With r2SCAN, we obtain for 8H-ZnS [P63mc] (-1.2% biaxial strain in the (0001) plane) a volume of 19 Å³ per atom. When unstrained ZnS (8-layer polytype, P63mc) is measured, the volume is 19.71 Å³/atom (diffraction).
Calculations on the barium zirconium hafnium oxide Ba₃ZrHf₂O₉ [P4/mmm] (-1.5% [001] uniaxial strain) with LDA yield a volume of 14 Å³ per atom.
With PET-OMat-S (machine-learned potential), we obtain for CdMg2N2 [P-3m1] a volume of 13 Å³ per atom.
Calculations on α-alane (aluminium hydride) (at 4.5 GPa) with PBE yield a volume of 8 Å³ per atom. Experiment gives AlH3 (Pnnm) at ambient pressure a volume of 9.52 Å³/atom (293 K, diffraction).